cubic ordered Sr₀.₇₅Ca₀.₂₅O (Pm3̄m) | PET-OMAD-S (machine-learned potential) | incompressibility: 94 GPa
cubic SbSnTa₆ (Pm3̄) | LDA | incompressibility: 208 GPa
vacancy-ordered double perovskite Cl₆Cs₂Pb (Fm3̄m) | PBEsol | incompressibility: 11 GPa
trigonal AlCuTi (P3m1) | EAM (force field) | incompressibility: 89 GPa
rhombohedral CCaN₂ (R3̄m) | PBEsol | incompressibility: 75 GPa
TaTiC2 (P4/mmm) | PBEsol | incompressibility: 309 GPa
cubic Ag₂InMg (Fm3̄m) | PBEsol | incompressibility: 84 GPa
α-alane (AlH₃) | PBEsol | incompressibility: 37 GPa [experimental value: bulk modulus = 40 GPa]
trigonal GaN₂Y (P3m1), -1% (0001) biaxial strain | PBEsol | incompressibility: 134 GPa
hexagonal HfMoN₂ (P6̄m2) | SevenNet-l3i5 (machine-learned potential) | incompressibility: 376 GPa
tetragonal ordered In₀.₂₅Ga₀.₇₅As (P4̄m2) | PET-OMAD-S (machine-learned potential) | incompressibility: 60 GPa
BeTe (F-43m), +1% uniaxial strain along [111] | PBEsol | incompressibility: 59 GPa [experimental value: unstrained BeTe (zinc blende (B3), F-43m): bulk modulus = 66.8 GPa (powder, 300 K)]
cubic AlCTa₃ (Pm3̄m) | SevenNet-l3i5 (machine-learned potential) | incompressibility: 246 GPa
L21 AlCu₂Sc, constrained to the ScCu₂Ga lattice | LDA | incompressibility: 137 GPa
cristobalite-type BPO4 (I-4), +1.5% biaxial strain in the (001) plane | PBEsol | incompressibility: 54 GPa [experimental value: BPO4 (I-4): bulk modulus = 56 GPa (powder, high-pressure X-ray diffraction)]
GeNiZr half-Heusler | PBE | incompressibility: 138 GPa